First-principles data

B1 NaH; HSE06 hybrid DFT; calculated band gap: 4.8 eV
MnCrO4 in Cmmm; r²SCAN+U; density: 5.03 g/cm³; energy above competing phases: 19 meV/atom
Ca2CdAsP in Cmc21, gap: HSE06, wavelength: 589, thickness: 500; r2SCAN meta-GGA; calculated Kane energy of the transition across the least direct gap: 0.83 eV
Na2CuF4 in P21/c; r2SCAN meta-GGA; density: 3.67 g/cm³; energy above competing phases: -16 meV/atom; cohesive energy: 3.88 eV/atom
CaSi2O2(OH)6 in P1; r²SCAN+rVV10; density: 2.45 g/cm³; energy above competing phases: 61 meV/atom; cohesive energy: 4.89 eV/atom
Sr4Ca2Cd3 in I4/mcm; r2SCAN meta-GGA; calculated band gap: 0.0 eV
half-Heusler HfPtPb in F-43m; r2SCAN meta-GGA; density: 14.48 g/cm³; energy above competing phases: 23 meV/atom; cohesive energy: 5.74 eV/atom
Cs2RbNpO5 in P4/mmm; r2SCAN meta-GGA; density: 5.80 g/cm³; energy above competing phases: 14 meV/atom; cohesive energy: 4.66 eV/atom
BOF in P3m1; r²SCAN+D4; volume: 8 Å³ per atom
LuSc3O6 in R3; r2SCAN meta-GGA; bulk modulus: 181 GPa
Th3C4N2 in C2/m; r2SCAN meta-GGA; shear modulus: 53 GPa; Young's modulus: 140 GPa
Li3Co2FeO6 in C2/m; r²SCAN+U; volume: 8 Å³ per atom
La2MoN4 in P21; r²SCAN+rVV10; net magnetic moment: 0.0 μB per atom
NaMgBO3 in C2/c; DFT (PBE); volume: 10 Å³ per atom [lab value: volume 10.02 Å³/atom (295 K, diffraction)]
(NH4)2TcCl6 in Fm-3m; r²SCAN+rVV10; formation energy: -0.9 eV per atom
HoPt3 in Pm-3m; DFT (PBE) (remark: 4f moments left out); net magnetic moment: 0.0 μB per atom
Hf3Ni3GaSi2 in P-62m; r2SCAN meta-GGA; volume: 15 Å³ per atom
RbH2PO4 in P2/m; r2SCAN meta-GGA; formation energy: -1.4 eV per atom [lab value: RbH2PO4 (I-42d): formation enthalpy -1569.7 kJ/mol (298 K)]
rutile-type PdF2; r2SCAN meta-GGA; formation energy: -1.4 eV per atom [lab value: formation enthalpy -495 kJ/mol (at 298 K, by solution calorimetry)]
HfClF3 in C2/m; HSE06 hybrid DFT; formation energy: -3.3 eV per atom
NiTc2O8 in P-3m1; r²SCAN+U; density: 3.67 g/cm³
Li4Mo5F19 in C2/c; r²SCAN+U; density: 4.25 g/cm³; energy above competing phases: 16 meV/atom
CuAu-ordered CuInTe2; r2SCAN meta-GGA; bulk modulus: 49 GPa [lab value: CuInTe2 (chalcopyrite, I-42d): bulk modulus 45.4 GPa]
CdI2-type SnSe2; optB86b-vdW; volume: 26 Å³ per atom [lab value: volume 25.74 Å³/atom (diffraction)]
RbTl4Cl5 in P21; r²SCAN+rVV10; calculated least direct gap: 2.37 eV
orthorhombic LaFeO3 in Pnma, transition: Néel; r²SCAN fit to orders; mean-field Néel temperature by the fit to orders: 1129 K; Curie-Weiss temperature by the fit to orders: -1313 K; magnon bandwidth by the fit to orders: 120 meV; magnon speed by the fit to orders: 41.2 km/s [lab value: Curie-Weiss temperature -2000 K (very approximate, Curie-Weiss law poorly obeyed)]
SmZn4 in C2/m; DFT (PBE) (remark: 4f moments left out); net magnetic moment: 0.0 μB per atom
U3N2Se2 in R-3m; DFT (PBE); largest atomic moment: 2.27 μB; magnetisation: 0.05 T; size of the spin polarisation at Fermi level: 24 %; lead of parallel spins over the best other order: -10 meV per magnetic atom
Ti2MnAl in F-43m, double counting: fixed, kelvin: 600; PBEsol+DMFT at 600 K with a fixed double counting; magnetic ions' share of the states at the poorer edge of the gap by DMFT, taken as 0 if there is no gap or a wide band sets it: 0.0 %
RbBaAlF6 in P3m1; DD-r²SCANH with spin-orbit coupling; calculated band gap: 13.6 eV
Co3GeSi2 in P3; r2SCAN meta-GGA; volume: 11 Å³ per atom
BaZnSi2Te6 in P1; r²SCAN+rVV10; density: 5.21 g/cm³; cohesive energy: 3.44 eV/atom